1. FeSi-type RuSi, +3% uniaxial strain parallel to [001]: HSE06 hybrid DFT calculated E$_g$ 0.6 eV; vs measured: unstrained RuSi (P213): band gap 0.26 eV (electrical transport)
2. Au2ZnGeS4 (I-42m): HSE06 hybrid DFT calculated E$_g$ 0.7 eV
3. WNi$_4$ (I4/mmm, #139), with the lattice vectors of WRh$_4$: DFT (PBEsol) calculated E$_g$ 0.0 eV
4. Ga3Al2Bi3Sb2 (C2), +2.4% biaxial strain in the (001) plane, other dimensions held: DFT (PBEsol) calculated E$_g$ 0.0 eV
5. CoB (Pnma, #62), biaxial ε$_∥$ = -0.8%, (001) plane: HLE17 calculated E$_g$ 0.0 eV; vs measured: unstrained CoB (Pnma): band gap 0 eV (a metal, no gap)
6. magnesite (MgCO$_3$) (R$\bar{3}$c, #167): HSE06 hybrid DFT calculated E$_g$ 7.1 eV
7. Ag$_2$Al$_2$Se$_3$S (C2, #5): HSE06 hybrid DFT calculated E$_g$ 2.5 eV
8. NbTeSe4 (C2/c): HSE06+D3(BJ) calculated E$_g$ 0.0 eV
9. Ag$_2$Sc$_2$S$_3$Se (C2, #5), +2% biaxial (001) strain at constant perpendicular cell length: HSE06 hybrid DFT calculated E$_g$ 2.8 eV
10. CoPtSi4 (R-3m): WC calculated E$_g$ 0.0 eV
11. ScNbO$_4$ (Cmc2$_1$, #36), biaxial ε$_∥$ = +0.8%, (001) plane: r2SCAN meta-GGA calculated E$_g$ 3.4 eV; vs measured: unstrained ScNbO4 (monoclinic wolframite-type, P2/c): band gap 4.8 eV (powder, UV-vis diffuse reflectance)
12. LaSc$_3$Se$_4$O$_4$ (C2, #5): DFT (PBEsol) (remark: doubtful: the gap is so narrow that the bands may be crossed or inverted) calculated E$_g$ 0.1 eV
13. Ba2PdPtH8 (C2/m): HSE06 hybrid DFT calculated E$_g$ 3.0 eV
14. wurtzite AlN (P63mc), +3.38% shear strain between [0001] and [11-20]: HSE06 hybrid DFT calculated E$_g$ 5.6 eV; vs measured: unstrained AlN (P63mc): band gap 5.9 eV
15. Li$_4$CaBi$_2$ (R$\bar{3}$m, #166): r2SCAN meta-GGA calculated E$_g$ 1.0 eV
16. Zr$_2$B (R$\bar{3}$m, #166): HSE12s calculated E$_g$ 0.0 eV
17. LuCo$_4$Au (F$\bar{4}$3m, #216): optB86b-vdW+SOC calculated E$_g$ 0.0 eV
18. Ba$_2$GeS$_2$Se$_2$ (P2$_1$/m, #11): BEEF-vdW calculated E$_g$ 1.8 eV
19. Mo$_3$In (Cmmm, #65): HSEsol+SOC calculated E$_g$ 0.0 eV
20. In$_4$B$_2$P$_3$As$_3$ (P3m1, #156), under an applied pressure of 4 GPa: r2SCAN meta-GGA calculated E$_g$ 0.0 eV
21. YCuOS (P4/nmm, #129), under an applied pressure of 5 GPa: TASK calculated E$_g$ 2.9 eV
22. Ag2ZnI4 (P-42m): HSE06 hybrid DFT calculated E$_g$ 3.1 eV
23. ScAl$_3$O$_6$ (P$\bar{6}$m2, #187), with the lattice vectors of ScGa$_3$O$_6$: rSCAN calculated E$_g$ 3.0 eV
24. Al$_5$C$_3$N (P6$_3$mc, #186), biaxial ε$_∥$ = +3%, (10$\bar{1}$0) plane: r2SCAN+D3(BJ)-ATM calculated E$_g$ 0.8 eV; vs measured: unstrained Al5C3N (alloy, P63/mmc): band gap 2.2 eV